DFT results

ScAlP2 (P3m1)
functional: HSE
theoretical widest gap in the density of states around E$_F$: 2.518 eV
theoretical gap between the highest occupied and lowest unoccupied levels: 2.518 eV

yttrium indium oxide (R32), neutral oxygen vacancy (site 2 of 2), 30-atom cell
functional: HSE06@PBE
theoretical widest gap in the density of states around E$_F$: 2.100 eV
theoretical gap between the highest occupied and lowest unoccupied levels: 2.100 eV
lab value: undoped YInO3 (P63cm): band gap 3.8 eV (powder, diffuse reflectance edge)

LaYAl$_2$O$_6$ (lanthanum yttrium aluminum oxide) (R32), neutral aluminum vacancy, 40-atom cell
functional: GGA-PBEsol
theoretical widest gap in the density of states around E$_F$: 4.400 eV
theoretical gap between the highest occupied and lowest unoccupied levels: 0.087 eV

PbSi$_5$C$_6$ (P3m1), neutral silicon-on-carbon antisite defect (site 1 of 6), 36-atom cell
functional: r²SCAN
theoretical widest gap in the density of states around E$_F$: 0.426 eV
theoretical gap between the highest occupied and lowest unoccupied levels: 0.426 eV

stannite copper zinc germanium selenide (I-42m)
functional: GGA-PBE
theoretical widest gap in the density of states around E$_F$: 0.298 eV
theoretical gap between the highest occupied and lowest unoccupied levels: 0.000 eV
lab value: Cu2ZnGeSe4 (phase not stated): band gap 1.6 eV (direct)

InGa3GeO8 (P1), neutral O interstitial, 26-atom cell
functional: HSE06@PBE
theoretical widest gap in the density of states around E$_F$: 3.271 eV
theoretical gap between the highest occupied and lowest unoccupied levels: 3.271 eV

In3GaSe3S (P3m1), N substituting for S, under -3% of biaxial strain in the (0001) plane (on the ordered crystal's own axes), 1 in 4
functional: PBE+D3(BJ)
remark: doubtful: the moment doesn't fit the electron count, so bands are partly filled on this k-mesh
theoretical widest gap in the density of states around E$_F$: 0.495 eV
theoretical gap between the highest occupied and lowest unoccupied levels: 0.000 eV

Ge$_2$As$_2$Te$_5$ (P-3m1)
functional: r²SCAN
theoretical widest gap in the density of states around E$_F$: 0.281 eV
theoretical gap between the highest occupied and lowest unoccupied levels: 0.281 eV

HfZrSi$_2$O$_8$ (Cm), silicon-site vanadium (site 2 of 2), 12.5% V
functional: HSE
remark: doubtful
theoretical widest gap in the density of states around E$_F$: 3.398 eV

SnGeSTe (R3m), Al substituting for Sn, 1 in 7
functional: r²SCAN
theoretical widest gap in the density of states around E$_F$: 0.279 eV
theoretical gap between the highest occupied and lowest unoccupied levels: 0.191 eV

ordered Ge$_{0.125}$Si$_{0.875}$ (P3m1)
functional: GGA-PBEsol
theoretical widest gap in the density of states around E$_F$: 0.252 eV
theoretical gap between the highest occupied and lowest unoccupied levels: 0.252 eV

SnSi3O8 (Cmmm), Sb substituting for Si (site 2 of 2), 1 in 6
functional: r²SCAN
theoretical widest gap in the density of states around E$_F$: 2.049 eV
theoretical gap between the highest occupied and lowest unoccupied levels: 0.000 eV

tin carbide (P6$_3$mc), carbon-site nitrogen (site 2 of 3), 1 in 24
functional: HSE
remark: doubtful
theoretical widest gap in the density of states around E$_F$: 0.860 eV
total spin moment per cell: 0.000 μB
largest local magnetic moment (spin contribution): 0.000 μB

ordered InSe$_{0.5}$S$_{0.5}$ (P-6m2)
functional: HSEsol
theoretical widest gap in the density of states around E$_F$: 1.248 eV
theoretical gap between the highest occupied and lowest unoccupied levels: 1.248 eV

rock-salt zinc oxide (Fm-3m), neutral oxygen vacancy, 32-atom cell
functional: LDA
theoretical widest gap in the density of states around E$_F$: 1.246 eV
theoretical gap between the highest occupied and lowest unoccupied levels: 1.246 eV
lab value: undoped ZnO (hexagonal): band gap 3.3 eV (4 K, direct)

PbSnSeTe (R3m), neutral lead vacancy, 28-atom cell
functional: B3LYP
theoretical widest gap in the density of states around E$_F$: 0.971 eV
theoretical gap between the highest occupied and lowest unoccupied levels: 0.376 eV